Calculated properties

Crystal & Symmetry & Case & Theory & Result & experimental value \\
\hline
Cr3S4-type FeTi₂S₄ & - & - & r²SCAN & density 3.92 g/cm³; energy above competing phases 2 meV/atom; cohesive energy 5.02 eV/atom; states at Fermi level 0.39 per eV per atom & density 3.95 g/cm³ (heideite) \\
ilmenite ZnSnO₃ & - & - & r²SCAN & shear modulus 48 GPa; Young's modulus 131 GPa & - \\
MgMn2SnO6 & R3 & - & r²SCAN+U+rVV10 & computed band gap 0.7 eV & - \\
spinel ZnIn₂O₄ & - & - & a search for surface states (r²SCAN) & computed reach of empty surface states into the gap 0.00 eV; computed reach of filled surface states into the gap 0.30 eV; computed part of the gap that surface states fill 0.30 eV & - \\
Sr₈Cu₃In₄N₅ & Immm & (0 1 0) facet & r²SCAN & surface energy 0.7 J/m2 & - \\
Hf₁₁N₁₂ & P1̄ & neutral vacant N site, nitrogen chemical potential at its upper limit & r²SCAN & formation energy 3.8 eV & - \\
Tm₂PbTe & R3̄m & - & r²SCAN+rVV10 & volume 29 Å³/atom & - \\
BaNd₂CoO₅ & Immm & - & HSE & density 6.99 g/cm³; energy above competing phases -5 meV/atom & - \\
anatase-type ZrO₂ & - & - & r²SCAN & bulk modulus 185 GPa & ZrO2 (P21/c): bulk modulus 159 GPa (powder, 298 K, synchrotron X-ray diffraction under hydrostatic pressure) \\
YThIr2 & Fm-3m & - & r²SCAN & volume 22 Å³/atom & - \\
ZrSnTe₄ & Cmc2₁ & (0 2 1) facet & r²SCAN+rVV10 & surface energy 0.3 J/m2 & - \\
In₂Ti₂O₇ & C2/m & - & HSE & net magnetic moment 0.0 μB/atom & - \\